{"compound": "orthorhombic Ta₂Mo₃", "space_group": "Fmmm, no. 69", "method": "GGA-PBE", "formation energy [eV per atom]": -0.1}
{"compound": "LaB6", "space_group": "Pm-3m", "system": "Zr substituting for La, 1 in 8", "method": "r²SCAN", "density of states within about 0.4 eV of the Fermi level [states/eV per atom]": 0.130}
{"compound": "trigonal MgHg₃S₃O", "space_group": "P3m1, no. 156", "method": "GGA-PBEsol", "volume [Å³ per atom]": 22}
{"compound": "orthorhombic CsI₃", "space_group": "Pnma, no. 62", "method": "GGA-PBE", "theoretical band gap [eV]": 1.9, "measured": "band gap 1.79 eV (single crystal)"}
{"compound": "PtPdSe2S2", "space_group": "Pc", "system": "sheet, 2 layers", "method": "rev-vdW-DF2", "hole mass (harmonic mean over directions) [m_e]": 1.168}
{"compound": "cubic BAs", "space_group": "F4̄3m, no. 216", "method": "PET-OMat-S+D3(BJ) (machine-learned potential)", "formation energy [eV per atom]": 0.0}
{"compound": "BN", "system": "2D sheet", "method": "HSE06@PBE", "electron affinity [eV]": 1.0}
{"compound": "monoclinic Bi₃AsSe₆", "space_group": "Cm, no. 8", "method": "LDA", "remark": "doubtful: the gap is so narrow that the bands may be inverted", "hole mass (harmonic mean over directions) [m_e]": 0.521}
{"compound": "BiRuO3", "space_group": "R3c", "system": "Ge substituting for Bi, 1 in 6", "method": "GGA-PBE", "density of states within about 0.4 eV of the Fermi level [states/eV per atom]": 0.652}
{"compound": "zincblende GaSb", "space_group": "F4̄3m, no. 216", "system": "neutral missing Sb atom (V_Sb), 32-atom cell, Sb-rich", "method": "MACE-MPA-0 (machine-learned potential)", "formation energy [eV]": 2.4}
{"compound": "tetragonal Ga₃PAs₂", "space_group": "I4̄m2, no. 119", "system": "(100) slab, 7.9 Å film", "method": "MACE-MPA-0 (machine-learned potential)", "surface energy [J/m²]": 0.6}
{"compound": "rhombohedral K₄ZnAs₂", "space_group": "R3̄m, no. 166", "method": "HSEsol", "theoretical widest gap near the Fermi level [eV]": 1.429, "theoretical gap between filled and empty levels [eV]": 1.429}
{"compound": "orthorhombic BaAg₂SnS₄", "space_group": "I222, no. 23", "system": "(001) slab, 12.5 Å film", "method": "PBEsol+D3(BJ)", "remark": "doubtful: it includes the strain energy of another functional's geometry", "surface energy [J/m²]": 0.6}
{"compound": "rhombohedral GeBi₂Te₄", "space_group": "R3m, no. 160", "method": "RPBE", "theoretical band gap [eV]": 0.3, "measured": "GeBi2Te4 (R-3m): band gap 0.18 eV"}
{"compound": "monoclinic BiSbSeTe₂", "space_group": "P2₁/m, no. 11", "system": "2D sheet, 1 layer", "method": "PBEsol+D3(BJ)", "remark": "doubtful: it includes the strain energy of another functional's geometry", "formation energy [eV per atom]": -0.1}
{"compound": "Pt4SSe3Te4", "space_group": "P3m1", "system": "As substituting for Te (site 2 of 4), 25% As", "method": "LDA", "density of states within about 0.4 eV of the Fermi level [states/eV per atom]": 0.345}
{"compound": "rhombohedral IrPt", "space_group": "R3̄m, no. 166", "method": "optB88-vdW", "density of states within about 0.4 eV of the Fermi level [states/eV per atom]": 1.317}
{"compound": "WSeTe", "system": "neutral missing Te atom (V_Te) in a sheet, 36-atom cell", "method": "GGA-PBE", "remark": "doubtful", "electron affinity [eV]": 4.2}
{"compound": "monoclinic TiS₃", "space_group": "P2₁/m, no. 11", "system": "neutral missing Ti atom (V_Ti), 32-atom cell", "method": "r2SCAN+D3(BJ)", "mean outward shift of the defect site's first shell of neighbours [Å]": 0.063, "largest shift of a host atom [Å]": 0.211}
{"compound": "beta-Mn2V2O7", "space_group": "C2/m", "method": "GGA-PBE", "largest spin moment on one atom [μB]": 4.231, "measured": "Mn2V2O7 (alpha, triclinic, P-1): ordered moment 5.19 μB (single crystal, for Mn, 4 K, single-crystal neutron diffraction refinement)"}
{"compound": "In2SeS", "space_group": "R3m", "system": "sheet, 2 layers", "method": "RPBE+D3", "theoretical smallest direct gap [eV]": 1.306}
{"compound": "TiMo", "space_group": "Cmmm", "system": "(010) surface, 4.6 Å film", "method": "EAM (force field)", "surface energy [J/m²]": 1.8}
{"compound": "triclinic Y₂Sc₆AlInN₁₀", "space_group": "P1, no. 1", "method": "LDA", "mean distance from Al to its 6 nearest neighbours [Å]": 2.181}
{"compound": "rhombohedral Mo₃WS₄Se₄", "space_group": "R3m, no. 160", "method": "r2SCAN+D3(BJ)", "formation energy [eV per atom]": -0.9}
{"compound": "Hf₃SeS₅", "system": "2D sheet", "method": "GGA-PBE", "formation energy [eV per atom]": -1.5}
{"compound": "RuNiSnSi", "space_group": "Pmn21", "system": "(100) surface, 5.5 Å film", "method": "GGA-PBE", "mean distance to the nearest neighbour [Å]": 2.358, "distance between the film's outermost nuclei [Å]": 3.907, "shortest distance between two atoms [Å]": 2.237}
{"compound": "tetragonal TiV₄Si₃", "space_group": "I4/mcm, no. 140", "method": "r²SCAN", "density of states within about 0.4 eV of the Fermi level [states/eV per atom]": 0.783}
{"compound": "HfZrS₄", "system": "2D sheet", "method": "TPSS", "ionization energy [eV]": 6.5}
{"compound": "monoclinic Bi₅SbSeTe₈", "space_group": "Cm, no. 8", "system": "2D sheet, 2 layers", "method": "PBE+D3(BJ)", "theoretical smallest direct gap [eV]": 0.556}
{"compound": "GaAl3P4", "space_group": "P1", "system": "neutral Ga-on-P antisite (site 2 of 4), 32-atom cell", "method": "r²SCAN", "net spin moment of the cell [μB]": 1.999, "largest spin moment on one atom [μB]": 0.365}
{"compound": "BaSrNiWO6", "space_group": "F-43m", "method": "r²SCAN", "volume [Å³ per atom]": 13}
{"compound": "Ni₃Ga", "system": "(111)-oriented film, about 8 Å thick, with Si for the outermost Ga", "method": "GGA-PBEsol", "density of states within about 0.2 eV of the Fermi level [states/eV per atom]": 1.059, "spin polarisation near the Fermi level [%]": -32.87, "largest spin moment on one atom [μB]": 0.187}